{"formula": "LaCu2GaGe", "sg": "P4/nmm", "case": "(100) surface, 6.3 Å film", "xc": "DFT-LDA", "WF [eV]": 3.87}
{"formula": "In2La6N", "case": "slab model of the (111) surface, about 12 Å thick (on the ordered crystal's own axes), with Tl for the outermost In", "xc": "HSE06 hybrid DFT", "electronic density of states near the Fermi level (within about 0.2 eV) [states/eV per atom]": 0.847}
{"formula": "orthorhombic Cu3AsS4", "xc": "HSE06 hybrid DFT", "electronic density of states near the Fermi level (within about 0.4 eV) [states/eV per atom]": 0.001}
{"formula": "InAgMg2S4", "sg": "Cm", "case": "(010) face, 4.1 Å film", "xc": "HSEsol", "remark": "doubtful: it includes the strain energy of another functional's geometry", "surface energy per unit area [J m-2]": 0.44}
{"formula": "Ta3NbCo2Si4", "sg": "C2", "xc": "r2SCAN meta-GGA", "E_f [eV atom⁻¹]": -0.65}
{"formula": "Mo2MgSi2", "sg": "P4/mbm", "case": "(100) face, 6.6 Å film", "xc": "r2SCAN meta-GGA", "surface energy per unit area [J m-2]": 2.60}
{"formula": "Rh5FeMg4", "sg": "P4/mmm", "case": "(101) face, 6.0 Å film", "xc": "DFT (PBEsol)", "electronic density of states near the Fermi level (within about 0.2 eV) [states/eV per atom]": 0.815, "near-E_F spin polarization [%]": 15.42, "maximum spin magnetic moment on a single atom [μ_B]": 3.165}
{"formula": "Ag3AsS4", "sg": "Pmn21", "case": "Ga substituting for As, 1 in 4", "xc": "r2SCAN meta-GGA", "a [Å]": 7.794, "unit cell dimension b [Å]": 6.945, "unit cell dimension c [Å]": 6.655, "mean distance between the dopant and its 4 nearest neighbours [Å]": 2.269, "per-atom volume change ΔV/V_0 [%]": -0.419}
{"formula": "RbSb", "sg": "P212121", "xc": "r2SCAN-L", "remark": "doubtful: it includes the strain energy of another functional's geometry", "E_f [eV atom⁻¹]": -0.56, "experimental value": "formation enthalpy = -100 kJ/mol (298.15 K, National Bureau of Standards selected value)"}
{"formula": "Al4CuAg2", "sg": "Imm2", "case": "neutral Al-site vacancy (VAl) (next to 5 Ag, 3 Al and 4 Cu), 35-atom cell, from the pure elements", "xc": "MACE-MPA-0 (machine-learned potential)", "defect formation enthalpy ΔH_f [eV]": 0.64}
{"formula": "AgLuCs2Br6", "sg": "Fm-3m", "case": "neutral Cs-site vacancy (VCs), 30-atom cell", "xc": "HSE06 hybrid DFT", "theoretical widest band gap in the vicinity of the Fermi level [eV]": 4.014, "theoretical gap between the highest occupied and lowest unoccupied levels [eV]": 0.000, "total spin moment m_s of the cell [μ_B]": 1, "maximum spin magnetic moment on a single atom [μ_B]": 0.080}
{"formula": "RbCl3", "sg": "P-1", "case": "(100) surface, 5.5 Å film", "xc": "HSE12s", "theoretical minimum direct band gap [eV]": 4.082}